{"compound": "VAlO3", "space_group": "R32", "method": "MACE-MPA-0 (machine-learned potential)", "mean atomic volume [Å³ per atom]": 9.6}
{"compound": "Mg", "space_group": "Fm-3m", "method": "PBEsol+D3(BJ)", "mean atomic volume [Å³ per atom]": 21.5, "measured": "Mg (P63/mmc): volume = 23.24 Å³/atom (diffraction)"}
{"compound": "NbSi7C8", "space_group": "Cm", "method": "r²SCAN", "average distance from the Nb site to its 4 nearest neighbors [Å]": 2.060}
{"compound": "pyrochlore La2Zr2O7", "system": "uniaxially strained by -0.8% along [001]", "method": "LDA", "remark": "doubtful", "orientationally averaged effective hole mass (harmonic average) [m_e]": 0.817}
{"compound": "K2TlAlBr6", "space_group": "Fm-3m", "method": "PBE", "mean atomic volume [Å³ per atom]": 37.0}
{"compound": "Al2Au", "space_group": "Fm-3m", "system": "using the Al2Cu cell parameters", "method": "PET-OMat-S (machine-learned potential)", "bulk elastic modulus [GPa]": 182}
{"compound": "Ba3ZrSn2O9", "space_group": "Cmmm", "method": "PBE", "electron band mass [m_e]": 0.29}
{"compound": "Ba2ZrFeO6", "space_group": "Fm-3m", "system": "pressure: 12 GPa", "method": "PBE", "remark": "doubtful", "mean atomic volume [Å³ per atom]": 12.4}
{"compound": "TaWAl6", "space_group": "P4/mmm", "method": "PET-OMat-S (machine-learned potential)", "mean atomic volume [Å³ per atom]": 15.6}
{"compound": "CoNbO4", "space_group": "Cmmm", "system": "pressure: 15 GPa", "method": "MS2", "electronic DOS in a window of about ±0.2 eV centered on the Fermi energy [states/eV per atom]": 0.101}
{"compound": "ZrS", "space_group": "P4/nmm", "system": "biaxially strained by -2.25% in the (001) plane, cell otherwise fixed", "method": "LDA", "electronic DOS in a window of about ±0.2 eV centered on the Fermi energy [states/eV per atom]": 0.634, "strain energy [meV atom⁻¹]": 22.82, "mean in-plane normal stress in the tension-positive convention [GPa]": -9.753}
{"compound": "GeSi2N4", "space_group": "P21/m", "system": "+0.5% uniaxial strain along [001]", "method": "PBE", "lattice parameter a [Å]": 7.785, "b [Å]": 2.981, "length of lattice vector c [Å]": 7.858, "mass density [g cm⁻³]": 3.880, "average nearest-neighbor distance [Å]": 1.758, "smallest first-neighbour distance of nitrogen [Å]": 1.740}
{"compound": "2H-ZnS", "method": "PBE", "theoretical band gap [eV]": 2.22, "measured": "band gap = 3.91 eV (2H, 2 K, gap at Gamma)"}
{"compound": "Ba2ZrSnO6", "space_group": "P4/mmm", "method": "SevenNet-0 (machine-learned potential)", "mean atomic volume [Å³ per atom]": 15.1}
{"compound": "YInN2", "space_group": "R-3m", "method": "PBEsol", "electron band mass [m_e]": 0.18}
{"compound": "eta-AuSn4", "space_group": "Ccce", "method": "r²SCAN", "remark": "doubtful: it includes the strain energy of another functional's geometry", "heat of formation [eV atom⁻¹]": 0.03, "measured": "AuSn4 (Aea2): formation enthalpy = -39.5 kJ/mol (by solution calorimetry)"}